DFT results

With r2SCAN+U, we obtain for a CrYTeO6(10-13) slab (P-31c) (remark: may be polar) a surface energy of 1.37 J/m².
With DFT (r2SCAN), we obtain for WInYBaO6 (R3m) a net moment of 0.00 μB per atom.
With hybrid DFT (HSE06), we obtain for AlGa2ZnLaP4O (P63mc) a volume of 19.9 Å³ per atom.
With r2SCAN, harmonic, we obtain for GaNiSi (F-43m) (element: Ni) a root-mean-square displacement of Ni along one axis at 298 K by r2SCAN of 0.077 Å.
With DFT (r2SCAN), we obtain for Li3Mg2ZnAs3 (P3m1) a density of 3.55 g/cm³ and a cohesive energy of 2.82 eV/atom.
With r2SCAN+rVV10, we obtain for a Mg3H4O(0001) slab (P-3m1) a surface energy of 0.11 J/m².
With r2SCANh, we obtain for Ti4Hg3CaO12 (R3) a theoretical least direct gap of 3.22 eV, a theoretical band gap with spin-orbit coupling of 3.11 eV, a density of 7.54 g/cm³ and an energy above competing phases of 49 meV/atom.
With AMSET without the carriers' screening of phonons (r2SCAN's bands fitted to HSE06's, with spin-orbit coupling), we obtain for AuS (P21/c) (temperature: 600, bands: hse06, carriers: holes, doping: 19) a mobility of holes at 600 K by AMSET of 38 cm²/(V s), a mobility of holes at 600 K by AMSET along the second-best axis of 39 cm²/(V s), a share of polar phonons in the pure crystal's scattering of holes at 600 K of 61 %, a rate at which polar phonons scatter holes in the pure crystal at 600 K of 20.0 per ps, a mobility with 10¹⁹ holes per cm³ at 600 K by AMSET of 26 cm²/(V s) and a conductivity with 10¹⁹ holes per cm³ at 600 K by AMSET of 41 S/cm.
With r2SCAN+U, we obtain for UNaF4 (P3) (remark: the magnetic order is undecided) a net moment of 0.17 μB per atom.
As measured, TlS (I4/mcm) has a volume of 25.76 Å³/atom (diffraction). With DFT-PBEsol, we obtain for TlS (Fm-3m) a volume of 23.4 Å³ per atom.
With rev-vdW-DF2, we obtain for ZnSrOTe (R3m) an energy of formation of -1.72 eV per atom.
Calculations on SbP (R3m) with r2SCAN+rVV10 yield a net moment of 0.00 μB per atom.
With optB86b-vdW, we obtain for Bi2Pb3Pd (P4/nmm) a net moment of 0.00 μB per atom.
Calculations on TaCo3 (P63/mmc) with DFT (r2SCAN) yield a largest atomic moment of 1.10 μB, a magnetisation of 0.00 T, a size of the spin polarisation at Fermi level of 0.00 % and a lead of parallel spins over the best other order of -5 meV per magnetic atom.
With r2SCANh, we obtain for ZnBe4C5N10 (C2) a static permittivity of 6.5.
With DFT (r2SCAN), we obtain for a CuNb3B3(1 3 0) slab (Cmcm) a work function of 4.36 eV.